DFT results

[HSE] ScSbSe2Te in R3m, #160: computed smallest direct gap = 1.466 eV
[PW91] Ti3Ni3GeSi2 in P-6, #174: volume = 13.6 Å³ per atom
[optB88-vdW] Li5AgO2S in P4/mmm, #123 (remark: without LO-TO splitting): highest zone-center phonon = 585 cm⁻¹
[r²SCAN] PbCl2-type BaCl2: volume = 29.6 Å³ per atom; vs observed: volume = 29.24 Å³/atom (diffraction)
[PET-OMat-S (machine-learned potential)] VW3Ge2Si6 in Cm, +2% biaxial strain in the (100) plane: volume = 14.4 Å³ per atom
[PET-OMAD-S (machine-learned potential)] HfSi2Ge3 in Cm: bulk modulus = 69 GPa
[SevenNet-0 (machine-learned potential)] orthorhombic PbF2: formation energy = -2.35 eV per atom; vs observed: formation enthalpy = -664 kJ/mol (orthorhombic)
[PET-MAD-S 1.6 (machine-learned potential)] In2AlPSb2 in I-4m2: elastic constant C44 = 32.95 GPa, Poisson's ratio (Hill average) = 0.295, Vickers hardness (empirical estimate) = 3.671 GPa, longitudinal speed of sound in a polycrystal = 4.123 km/s, transverse speed of sound in a polycrystal = 2.222 km/s, elastic Debye temperature = 238.1 K
[GFN1-xTB (tight binding)] In2Ga5P7 in R3m, #160: volume = 23.3 Å³ per atom
[GGA-PBE] SnGeO4 in Pmn21, -3% biaxial strain in the (010) plane: computed band gap = 1.21 eV
[r²SCAN] OsTeSe in Pmn21, #31: bulk modulus = 140 GPa
[PBEsol+D3(BJ)] RbZn4As3 in P4/mmm, #123: volume = 20.5 Å³ per atom; vs observed: volume = 22.52 Å³/atom (200 K, diffraction)
[GGA-PBEsol] PbSiGe2 in P3m1, #156, -2.4% [1-100] uniaxial strain, lateral dimensions fixed: mean distance to the nearest neighbour = 2.473 Å, shortest distance from Si to its first shell of neighbours = 2.343 Å, longest distance from Si to its first shell of neighbours = 2.674 Å
[TPSS] SrFe2ZrO6 in P4/mmm, #123: density of states within about 0.2 eV of the Fermi level = 0.501 states/eV per atom, spin polarisation near the Fermi level = -80.00 %, largest spin moment on one atom = 0.981 μB
[GFN1-xTB (tight binding)] InGaN2 in Cm, #8, +1.6% uniaxial strain parallel to [100]: volume = 15.0 Å³ per atom
[GGA-PBEsol] TaNb7C8 in P2/m, #10, -1% equibiaxial strain in (001): density of states within about 0.4 eV of the Fermi level = 0.347 states/eV per atom, energy relative to the unstrained cell = 4.480 meV/atom, mean in-plane stress, positive in tension = -6.442 GPa
[MACE-MPA-0 (machine-learned potential)] Sc2ZnO4 in Fd-3m, #227 (remark: without LO-TO splitting): highest zone-center phonon = 603 cm⁻¹
[r²SCAN] In2GaAlAs4 in Cm, #8: volume = 25.5 Å³ per atom
[GGA-PBEsol] AgZn in R-3m, #166: volume = 15.4 Å³ per atom; vs observed: AgZn (Pm-3m): volume = 15.72 Å³/atom (diffraction)
[PET-MAD-S 1.6 (machine-learned potential)] TaNbN2 in Imm2, #44, -3% equibiaxial strain in (001): energy relative to the unstrained cell = 47.08 meV/atom, mean in-plane stress, positive in tension = -23.62 GPa
[GGA-PBEsol] CsCuCl3 in P63/mmc, #194, at 1 gigapascals: magnetic moment = 0.00 μB per atom
[BLYP] Ba2NbSnO6 in P4/mmm, #123: formation energy = -2.74 eV per atom
[GGA-PBE] Fe2PtNi2 in Cm, #8, +3% equibiaxial strain in (001): density of states within about 0.2 eV of the Fermi level = 0.927 states/eV per atom, spin polarisation near the Fermi level = -63.58 %, largest spin moment on one atom = 2.804 μB
[GGA-PBE] Hf2ZrCN2 in C2, #5, -2.4% equibiaxial strain in (001) (remark: doubtful): energy relative to the unstrained cell = 23.19 meV/atom
[GGA-PBEsol] TaNbP2 in Pc, Pc order with 38% unlike pairs: lattice constant a = 4.691 Å, lattice constant b = 9.376 Å, lattice constant c = 6.105 Å, density = 8.997 g/cm³, mean distance to the nearest neighbour = 2.513 Å, β of the conventional cell = 112.6 °
[GLLB-SC] CaCN2 in R-3m, #166: electron effective mass = 0.61 electron masses
[r²SCAN] HfTi3O8 in Immm, +3.6% biaxial strain in the (001) plane: longest distance from Ti to its first shell of neighbours = 2.060 Å, strain normal to the (001) plane = -1.182 %
[DFT-LDA] K2Se3 in Cmc21, #36, -3% equibiaxial strain in (010): computed smallest direct gap = 0.702 eV
[PBE+U] Li4TiO4 in Cmcm, #63, -0.5% uniaxial strain parallel to [001] (remark: doubtful: the k-points may have missed a band edge, or a crossing of bands): electron effective mass = 2.20 electron masses
[GW (G0W0 from PBE)] CdS in P63/mmc, #194: computed smallest direct gap = 1.129 eV; vs observed: CdS (wurtzite, P63mc): band gap = 2.5 eV (bulk)
[GGA-PBE] cubic PbZrO3 in Pm-3m: electron effective mass = 0.28 electron masses
[HSE06@PBE] cristobalite-like BPO4: computed smallest direct gap = 9.406 eV